Formula, Space group, Case, Theory, Remark, Result, experiment
WTiNb2O8, "Pm, no. 6", uniaxial strain ε = +0.5% along [001], PET-OMat-S (machine-learned potential), -, volume 12 Å³ per atom, -
PbCl2, -, "freestanding sheet, biaxially strained in plane by +3%", PBEsol, -, EA 4.3 eV, -
TaWCo6, "P-6m2, no. 187", -, MACE-MPA-0 (machine-learned potential), without LO-TO splitting, top zone-centre optical mode 266 cm^-1, -
Cd3InAlO6, "R3m, no. 160", -, SevenNet-l3i5 (machine-learned potential), -, lowest zone-centre optic mode frequency (negative when imaginary) 30.15 cm^-1, -
Ti3Si3N8, "P-6, no. 174", with the lattice vectors of Zr3Si3N8, PBE, -, average nearest-neighbor distance 1.864 angstrom; average distance from the Ti site to its 4 nearest neighbors 1.975 angstrom, -
ScCd2, "Fd-3m, no. 227", with the lattice vectors of ScAl2, r²SCAN, -, DOS near E_F (about ±0.2 eV) 0.931 states/eV per atom, -
Cu6SeS5, "P3m1, no. 156", at p = 1.5 GPa, optB88-vdW, -, volume 18 Å³ per atom, -
vacancy-ordered double perovskite Cs2PtCl6, "Fm-3m, no. 225", uniaxial strain ε = +0.5% along [111], SCAN, -, effective mass of electrons 0.87 m_e, -
antiperovskite Fe3RhN, Pm-3m, +0.5% biaxial strain in the (001) plane, PBE, -, net magnetic moment μ 1.8 μB/atom, "unstrained Fe3RhN (Pm-3m): saturation moment per atom 1.66 μB (powder, saturation magnetisation)"
CsYZr2O6, "P4/mmm, no. 123", -, PBE, -, volume 14 Å³ per atom, -
ordered HgSe0.4Te0.6, "R3m, no. 160", "biaxial ε_∥ = +1%, (001) plane", Stillinger-Weber (force field), without LO-TO splitting, top zone-centre optical mode 202 cm^-1, -
NbSi5C6, "P3m1, no. 156", with the lattice vectors of GeSi5C6, PBE, -, DOS near E_F (about ±0.4 eV) 0.192 states/eV per atom, -
SrCa6Ge, "P4/mmm, no. 123", -, LDA, "doubtful: the k-mesh, or the interpolation on it, may be too coarse", DOS near E_F (about ±0.2 eV) 0.794 states/eV per atom, -
ordered Si1.5Sn0.5C, "P3m1, no. 156", "+2.4% equibiaxial strain in (0001), other strain components zero", PBE, -, average nearest-neighbor distance 2.018 angstrom; smallest first-neighbour distance of tin 2.243 angstrom; longest Sn–neighbour distance in the first coordination sphere 2.243 angstrom, -
NbAg, Pm-3m, -, PBEsol, -, DOS near E_F (about ±0.2 eV) 0.845 states/eV per atom; avg. Fermi velocity v_F 3.652 10⁵ m/s; energy relative to the Cmmm phase 289.3 meV/atom, -
Co3Fe, "C2/m, no. 12", -, PBE, -, average distance from the Co site to its 12 nearest neighbors 2.502 angstrom, -
Ag2InSn, P-6m2, -0.75% uniaxial strain along [0001], PET-MAD-S 1.6 (machine-learned potential), -, volume 21 Å³ per atom, -
W3Al, "Immm, no. 71", uniaxial strain ε = +1.2% along [001], EAM (force field), -, volume 17 Å³ per atom, -
Sn3CSi, "R3m, no. 160", -, vdW-DF-cx, -, volume 24 Å³ per atom, -
ordered Ge0.375Si0.625, "Pmm2, no. 25", -, GFN1-xTB (tight binding), without LO-TO splitting, top zone-centre optical mode 434 cm^-1, -
Cd4ZnO5, R-3m, -, SevenNet-0 (machine-learned potential), -, lowest zone-centre optic mode frequency (negative when imaginary) 51.46 cm^-1, -
B3 AlAs, -, -, r²SCAN, -, a 5.676 angstrom; density ρ 3.701 g cm⁻³; average nearest-neighbor distance 2.458 angstrom; smallest first-neighbour distance of aluminum 2.458 angstrom; longest Al–neighbour distance in the first coordination sphere 2.458 angstrom, "a = 5.661 Å (zincblende, 298 K), density 3.76 g/cm³ (cubic, 300 K)"
MgZnGe2O6, "Cm, no. 8", -, PBEsol, -, volume 11 Å³ per atom, -
HfTa, "P-3m1, no. 164", -, PBE+D3(BJ)-ATM+SOC, -, heat of formation 0.2 eV atom⁻¹, -
TiTaNb2Co4, Amm2, +0.8% uniaxial strain along [001], PBEsol, -, a 4.130 angstrom; unit cell dimension b 6.520 angstrom; cell parameter along the c axis 7.951 angstrom; density ρ 10.09 g cm⁻³; average nearest-neighbor distance 2.518 angstrom; smallest first-neighbour distance of titanium 2.492 angstrom, -
ZrSi5N8, "Pm, no. 6", "biaxial ε_∥ = +1.5%, (010) plane", HSE06@PBE, -, calculated smallest direct gap 3.749 eV, -
OsC2, Pmmn, -, r²SCAN, -, heat of formation 1.0 eV atom⁻¹, -
Ti3Co2NiSi3, "Amm2, no. 38", uniaxial strain ε = -3% along [100], PET-OMat-S (machine-learned potential), -, volume 13 Å³ per atom, -
Na3CaYSe4, "P-43m, no. 215", -, PBE, -, hole eff. mass (directional harmonic avg.) 1.201 m_e, -
anatase-type SnO2, -, "biaxial ε_∥ = +2.4%, (001) plane", PBEsol, -, a 4.111 angstrom; cell parameter along the c axis 10.01 angstrom; density ρ 5.917 g cm⁻³; average nearest-neighbor distance 2.059 angstrom; smallest first-neighbour distance of oxygen 2.059 angstrom; longest O–neighbour distance in the first coordination sphere 2.103 angstrom, "unstrained SnO2 (cassiterite, P42/mnm): density 7 g/cm³ (synthetic)"
In2AlBAs4, "Cm, no. 8", -, PBEsol, -, calculated bandgap energy 0.0 eV, -
beta-SiC, -, -, HSE06, -, calculated smallest direct gap 5.756 eV, "smallest direct gap 6.0 eV (cubic, 300 K)"